Calculated properties

formula, symmetry, system, method, remark, computed energy band gap [eV], experiment
InGaO3, #194, +1.6% (0001) biaxial strain, PBE0@PBE, -, 3.39, "unstrained InGaO3 (β-Ga2O3 type, C2/m): band gap 3.3 eV (approximate)"
FeSe (iron(II) selenide), #129, -, rev-vdW-DF2, doubtful, 0.00, -
GaAlAs2, #1, -, HSE06@PBE, -, 1.68, -
PbBr2 (lead(II) bromide), #136, +1% (001) biaxial strain, HSE06@PBE, -, 3.07, "unstrained PbBr2 (Pnma): optical gap 3.93 eV (8 K, two-photon excitation spectroscopy)"
InAlN2, #156, +0.5% uniaxial strain parallel to [0001], AM05, -, 0.54, "Al0.5In0.5N (alloy, wurtzite, P63mc): optical gap 2.56 eV (film, sputtered on sapphire, degenerate n-type 10^20-10^21 cm-3, Burstein-Moss shifted)"
HgInGaTe4, #82, +2.25% (001) biaxial strain, DFT-PBEsol, -, 0.52, -
ZrTiN2, #156, -, DFT-PBE, -, 0.00, -
PbSnHf2O6, P4/mmm, at 9 GPa, HSE06@PBE, -, 3.02, -